{"formula": "Li3Cr2O5", "sg": "P-1", "xc": "r2SCAN+U", "heat of formation [eV atom⁻¹]": -2.29}
{"formula": "Ca3Th2Ti2N6", "sg": "I4/mmm", "xc": "r²SCAN", "heat of formation [eV atom⁻¹]": -1.36}
{"formula": "FeGa2SiO6", "sg": "No. 2", "xc": "GGA-PBE", "largest atomic magnetic moment [μB]": 3.36, "saturation magnetisation μ_0M_s [T]": 0.00, "abs((N_↑ − N_↓)/(N_↑ + N_↓)) at E_F [%]": 0.0, "energy gain of the FM state over the most stable alternative spin configuration [meV per magnetic atom]": -9}
{"formula": "PdCrF6", "sg": "No. 87", "xc": "r2SCAN+U", "heat of formation [eV atom⁻¹]": -2.18}
{"formula": "GaAsSe", "sg": "No. 198", "xc": "GGA-PBE", "atomic volume [Å3/atom]": 21.7}
{"formula": "GdMn2PN", "sg": "No. 63", "xc": "r²SCAN", "mass density [g/cm³]": 7.34, "energy above the convex hull of competing phases [meV/atom]": -42, "cohesive energy per atom [eV atom⁻¹]": 4.82, "electronic DOS g(E_F) [per eV per atom]": 0.28}
{"formula": "Ba2Sb", "sg": "I4/mmm", "xc": "r²SCAN", "heat of formation [eV atom⁻¹]": -1.09}
{"formula": "BaMnAs2", "sg": "No. 44", "xc": "r²SCAN", "calculated minimum direct band gap [eV]": 0.40}
{"formula": "Tl2TeCl6", "sg": "Fm-3m", "xc": "HSE", "calculated band gap [eV]": 3.19}
{"formula": "Mg2IrCu", "sg": "No. 225", "xc": "r²SCAN", "compression modulus [GPa]": 115}
{"formula": "Cs2CuPdBr5", "sg": "No. 123", "xc": "HSE", "calculated band gap [eV]": 0.68}
{"formula": "Mn3Cr4As2Te6", "sg": "No. 166", "xc": "r2SCAN+rVV10", "atomic volume [Å3/atom]": 22.7}
{"formula": "Li2Be2O3", "sg": "No. 58", "xc": "r²SCAN", "mass density [g/cm³]": 2.61, "energy above the convex hull of competing phases [meV/atom]": 38, "cohesive energy per atom [eV atom⁻¹]": 5.27}
{"formula": "beta-MgH2", "sg": "No. 205", "xc": "HSE", "heat of formation [eV atom⁻¹]": -0.19, "measured": "MgH2 (P42/mnm): formation enthalpy -0.26 eV/atom (298.15 K)"}
{"formula": "HfTa3Se2", "sg": "No. 99", "xc": "r2SCAN+rVV10", "heat of formation [eV atom⁻¹]": -0.71}
{"formula": "TlSb", "sg": "F-43m", "xc": "r²SCAN", "mass density [g/cm³]": 7.21, "cohesive energy per atom [eV atom⁻¹]": 2.23, "electronic DOS g(E_F) [per eV per atom]": 0.07}
{"formula": "RbMnO2", "sg": "No. 12", "xc": "r2SCAN+U+rVV10", "mass density [g/cm³]": 5.11, "energy above the convex hull of competing phases [meV/atom]": 75}
{"formula": "alpha-Mg2C3", "xc": "r²SCAN", "elastic shear modulus [GPa]": 49, "Young's modulus (Y) [GPa]": 127}
{"formula": "RbCoTe2", "sg": "No. 2", "xc": "r2SCAN+rVV10", "atomic volume [Å3/atom]": 32.0}
{"formula": "PdCl2", "sg": "No. 12", "xc": "r2SCAN+rVV10", "mass density [g/cm³]": 4.29, "energy above the convex hull of competing phases [meV/atom]": 41, "cohesive energy per atom [eV atom⁻¹]": 3.03, "measured": "PdCl2 (phase not stated): cohesive energy 2.83 eV per atom (heats of formation); PdCl2 (rhombic, Pnnm): density 4 g/cm³"}
{"formula": "LiNi3O6", "sg": "No. 146", "xc": "r2SCAN+U", "calculated band gap [eV]": 0.00}
{"formula": "Ce3ThO8", "sg": "No. 65", "xc": "r²SCAN", "elastic shear modulus [GPa]": 81, "Young's modulus (Y) [GPa]": 213}
{"formula": "MnO2", "sg": "Pbca", "xc": "r2SCAN+U", "compression modulus [GPa]": 210, "measured": "MnO2 (pyrolusite, P42/mnm): bulk modulus 260 GPa (isothermal)"}
{"formula": "Au4P2S6", "sg": "No. 12", "xc": "optB86b-vdW", "heat of formation [eV atom⁻¹]": -0.08}
{"formula": "Ni6SiSe2", "sg": "No. 107", "xc": "r²SCAN", "remark": "the magnetic order is undecided", "largest atomic magnetic moment [μB]": 0.10, "saturation magnetisation μ_0M_s [T]": 0.01, "abs((N_↑ − N_↓)/(N_↑ + N_↓)) at E_F [%]": 9, "energy gain of the FM state over the most stable alternative spin configuration [meV per magnetic atom]": 0.0}
{"formula": "clinopyroxene NaScGe2O6", "xc": "GGA-PBE", "atomic volume [Å3/atom]": 13.0, "measured": "volume 12.38 Å³/atom (293 K, diffraction)"}
{"formula": "BiCrTeO6", "sg": "No. 149", "xc": "r²SCAN", "heat of formation [eV atom⁻¹]": -1.59}
{"formula": "MnBO3", "sg": "No. 62", "xc": "r2SCAN+U", "largest atomic magnetic moment [μB]": 3.39, "saturation magnetisation μ_0M_s [T]": 1.00, "energy gain of the FM state over the most stable alternative spin configuration [meV per magnetic atom]": 5}
{"formula": "LiBiPd2O4", "sg": "No. 129", "xc": "GGA-PBE", "heat of formation [eV atom⁻¹]": -1.03}
{"formula": "LiSbS2", "sg": "R-3m", "xc": "rev-vdW-DF2", "atomic volume [Å3/atom]": 20.2}
{"formula": "KCo2S2", "sg": "No. 139", "xc": "r²SCAN", "wavenumber of the lowest optical phonon at the Γ point [cm⁻¹]": 103, "highest Γ-point phonon frequency without LO–TO splitting [cm⁻¹]": 324}
{"formula": "PbTa(BF4)F6", "sg": "No. 1", "xc": "r2SCAN+rVV10", "calculated minimum direct band gap [eV]": 6.23}